First-principles data

[DFT (r2SCAN)] Nb6RhIr (Pm-3): mean Bader effective charge QB of Nb = 0.68 e, mean Bader effective charge QB of Rh = -1.81 e, mean Bader effective charge QB of Ir = -2.28 e
[DFT (r2SCAN)] LiPuAg2Sb2 (P-3m1): formation energy relative to the convex hull = 12 meV atom⁻¹, atomisation energy per atom = 3.16 eV/atom, density of states at the Fermi energy = 0.23 per eV per atom, calculated density = 8.63 g/cm³, DFT+SOC formation energy = -0.534 eV/atom
[r2SCAN+SOC] Ra2CdPoO6 (Fm-3m): hole-band spin splitting = 0.00 meV, valence-band spin-splitting coefficient α = 0.00 eV Å, conduction-band spin splitting Δc = 0.00 meV, spin-splitting coefficient α for conduction electrons = 0.00 eV Å
[DFT (r2SCAN)] BaSrMgWO6 (F-43m): rigidity modulus = 87.2 GPa, Young's modulus (Y) = 217 GPa, Poisson's ratio (μ) = 0.24, calculated density = 6.82 g/cm³, bulk modulus (K) = 140 GPa, universal anisotropy index (5G_V/GR + KV/KR − 6) = 0.09
[DFT (r2SCAN)] BiAuOSe (P2_1): mean Bader effective charge QB of Bi = 1.73 e, mean Bader effective charge QB of Au = -0.02 e, mean Bader effective charge QB of O = -1.23 e, mean Bader effective charge QB of Se = -0.48 e
[DFT (r2SCAN)] CePd2Zn3 (P6/mmm): unscreened Drude plasma energy = 5.33 eV, minimum unscreened plasma energy over polarizations = 4.36 eV, position of the lowest plasmon resonance = 11.99 eV, Q_LSP (−ε′/ε″) at 633 nm = 0.71, solar absorptance at zero transmittance = 35 %, fraction of daylight transmitted by a 10-nm-thick film = 40 %
[DFT (r2SCAN)] Mg3Zn8Sn (P3m1): compression modulus = 72 GPa
[r2SCAN+rVV10] LaMn4Se8 (R-3m): formation energy per atom = -0.96 eV/atom
[DFT (r2SCAN)] Sc4RhCu2Ag (R-3m): wavelength of the dip in reflectivity = 440 nm, reflectivity at the dip = 31 %
[DFT (r2SCAN)] PbCuScSe3 (Cmcm): electric field gradient Vzz at Pb = -7.08 ×10²¹ V/m², Pb quadrupolar asymmetry parameter ηQ = 0.62, electric field gradient Vzz at Cu = 0.94 ×10²¹ V/m², Cu quadrupolar asymmetry parameter ηQ = 0.37, magnitude of e²qQ/h at the Cu site = 4.98 MHz, highest pure quadrupole resonance frequency of copper = 2.55 MHz
[DFT (r2SCAN)] BaNbSbO6 (P-31c): electron band mass = 0.95 m_0
[DFT (r2SCAN)] YSc4 (I4/mmm): Y magnetic moment = 0.06 Bohr magnetons
[DFT (r2SCAN)] La6Ni2Ir (P2_1/c): iridium 5d occupation number per atom = 7.9, band center ε_5d − EF of occupied Ir states = -3.11 eV
[DFT (r2SCAN)] ScPd9Cu2 (P4/mmm): optical absorption per unit volume of a small spherical particle in water between 400 and 700 nm = 17 μm²/μm³, optical absorption per unit volume of a small spherical particle in water between 700 and 1350 nm = 4.1 μm²/μm³
[hybrid DFT (HSE06)] KP2TeO8 (P-3): calculated E_gap = 1.14 eV
[DFT (r2SCAN)] Zr8Ga2C3N3 (P-3m1): mean Bader effective charge QB of Zr = 1.80 e, mean Bader effective charge QB of Ga = -1.11 e, mean Bader effective charge QB of C = -2.08 e, mean Bader effective charge QB of N = -1.97 e
[r2SCAN+rVV10] SbF3 (Ama2): atomic volume = 15.5 Å³/atom [measured: volume = 16.76 Å³/atom (diffraction)]
[r2SCAN+rVV10] ordered RbI0.375Br0.125Cl0.5 (R-3m): valence-band hole effective mass within the ab plane = 3.2 m_0
[r2SCAN+rVV10 shifted to the HSE06 gap] RbAuUTeSe2 (Cmcm): calculated optical absorption onset relative to Eg = 0.31 eV, E_onset (direct absorption, α = 10/μm) = 1.75 eV, direct-transition absorption coefficient α(589 nm) = 5.6 per μm, ideal solar cell efficiency for a 0.5 μm thick absorber with direct absorption only = 22.5 %
[DFT (r2SCAN)] Ba2Pt2InSn3 (Cm): avg. Bader vol. (Ba) = 28.3 Å^3, avg. Bader vol. (Pt) = 27.1 Å^3, avg. Bader vol. (In) = 26.3 Å^3, avg. Bader vol. (Sn) = 27.5 Å^3
[DFT (r2SCAN)] CrThSe3 (Pnma): abs(m_spin) on Cr (SOC) = 3.46 Bohr magnetons, total spin moment M_spin with spin–orbit coupling (SOC) = 4.00 μB per formula unit
[r2SCAN+rVV10] C7H8CuN4S2 (P-1): mean Bader effective charge QB of Cu = 0.87 e, mean Bader effective charge QB of C = 0.38 e, mean Bader effective charge QB of N = -1.06 e, mean Bader effective charge QB of H = 0.18 e, mean Bader effective charge QB of S = -0.35 e
[DFT (r2SCAN)] Ag3RuCl2F6 (C2/m): fluorine 2p occupation number per atom = 5.5, F 2p-band center vs. VBM (occupied states) = -4.87 eV
[DFT (r2SCAN)] Nb4GaC2N (P-6m2): unscreened Drude plasma energy = 4.70 eV, minimum unscreened plasma energy over polarizations = 3.14 eV, position of the lowest plasmon resonance = 19.38 eV, solar absorptance at zero transmittance = 44 %, fraction of daylight transmitted by a 10-nm-thick film = 22 %, spectral width of the hyperbolic regime = 0.00 eV
[DFT (r2SCAN)] Y2Rh3PtGa4 (P-4m2): interband imaginary permittivity ε″ at 0.5 eV = 84, interband imaginary permittivity ε″ at 0.75 eV = 51, interband imaginary permittivity ε″ at 1 eV = 38, interband imaginary permittivity ε″ at 1.25 eV = 28, interband imaginary permittivity ε″ at 1.5 eV = 21, interband imaginary permittivity ε″ at 2 eV = 13
[r2SCAN+rVV10] Ac3Bi2Te (Immm): band center ε_6p − EF of occupied Bi states = -2.45 eV, tellurium 5s occupation number per atom = 1.6, band center ε_5s − EF of occupied Te states = -12.17 eV, tellurium 5p occupation number per atom = 4.4, band center ε_5p − EF of occupied Te states = -3.98 eV
[DFT (r2SCAN)] HfSnF6 (C2/m): formation energy relative to the convex hull = 75 meV atom⁻¹, atomisation energy per atom = 5.24 eV/atom, calculated density = 4.16 g/cm³, DFT+SOC formation energy = -3.369 eV/atom
[DFT (r2SCAN)] cubic Laves phase YbPt2: plasma energy = 4.33 eV, root-mean-square Fermi velocity = 3.27 ×10⁵ m/s, interconnect figure of merit ρλ = 9.68 ×10⁻¹⁶ Ω m²
[r2SCAN+rVV10] C2H5ClCuO4 (P2_1/c): me* at 2° from a = 7.4 m_0, electron effective mass along b = 17 m_0
[r2SCAN+SOC] C10H8Cl2N2S2Sn (C2/c): hole-band spin splitting = 0.00 meV, valence-band spin-splitting coefficient α = 0.00 eV Å, conduction-band spin splitting Δc = 0.00 meV, spin-splitting coefficient α for conduction electrons = 0.00 eV Å
[r2SCAN+rVV10] CaSb2 (P2_1/m): mean Bader effective charge QB of Ca = 1.39 e, mean Bader effective charge QB of Sb = -0.70 e
[r2SCAN+rVV10] AgBiP2S6 (P-1): rigidity modulus = 17.5 GPa, Young's modulus (Y) = 43.6 GPa, Poisson's ratio (μ) = 0.25, calculated density = 4.33 g/cm³, bulk modulus (K) = 25.5 GPa, universal anisotropy index (5G_V/GR + KV/KR − 6) = 1.8